{"formula": "Mg5ZnO6", "sg": "No. 12", "case": "-3% biaxial strain in the (001) plane, other dimensions held", "xc": "PBEsol+D3", "energy relative to the unstrained structure [meV/atom]": 23.87, "mean biaxial stress (tension positive) [GPa]": -14.61}
{"formula": "MgZrRuSn", "sg": "F-43m", "xc": "PBEsol", "calculated bandgap energy [eV]": 0.00}
{"formula": "B2 ScAg", "sg": "No. 221", "xc": "r2SCAN", "average volume per atom [Å^3/atom]": 19.9, "lab value": "volume 19.86 Å³/atom (diffraction)"}
{"formula": "2H-SiC", "case": "-1% uniaxial strain along [11-20]", "xc": "PBEsol", "calculated bandgap energy [eV]": 2.01, "lab value": "unstrained SiC (2H, P63mc): band gap 3.3 eV (298 K, indirect, approximate)"}
{"formula": "B2 CuZr", "xc": "EAM (force field)", "average volume per atom [Å^3/atom]": 16.2}
{"formula": "LaBiGa2O6", "sg": "No. 123", "xc": "PBE", "remark": "doubtful", "electron effective mass m* [m₀]": 0.43}
{"formula": "Au2Bi", "sg": "No. 194", "case": "at 1.5 GPa", "xc": "PBE+D3", "density of electronic states g(E) within roughly 0.2 eV on either side of the Fermi level [states/eV per atom]": 0.366}
{"formula": "RuNiCl6", "case": "nanosheet", "xc": "PBEsol", "remark": "without LO-TO splitting", "highest optical phonon frequency at Γ [cm^-1]": 331}
{"formula": "Zn2HgSeTe2", "sg": "No. 156", "xc": "SevenNet-0 (machine-learned potential)", "remark": "without LO-TO splitting", "highest optical phonon frequency at Γ [cm^-1]": 174}
{"formula": "SnGeSSe", "sg": "No. 11", "case": "-1.5% biaxial strain in the (001) plane, other dimensions held", "xc": "HSE06@PBE", "calculated bandgap energy [eV]": 0.69}
{"formula": "Sn5GeSi10", "sg": "No. 3", "xc": "PET-MAD-S 1.6 (machine-learned potential)", "polycrystalline shear modulus in the Voigt-Reuss-Hill approximation [GPa]": 38.28, "Hill-averaged Young's modulus [GPa]": 96.55, "Poisson's ratio (Hill)": 0.261, "empirically estimated Vickers hardness [GPa]": 5.781, "longitudinal sound speed in the polycrystalline material [km/s]": 5.431, "polycrystalline transverse sound velocity [km/s]": 3.089}
{"formula": "CoNi3Ge2Si2", "sg": "No. 6", "xc": "WC", "density of electronic states g(E) within roughly 0.2 eV on either side of the Fermi level [states/eV per atom]": 0.302}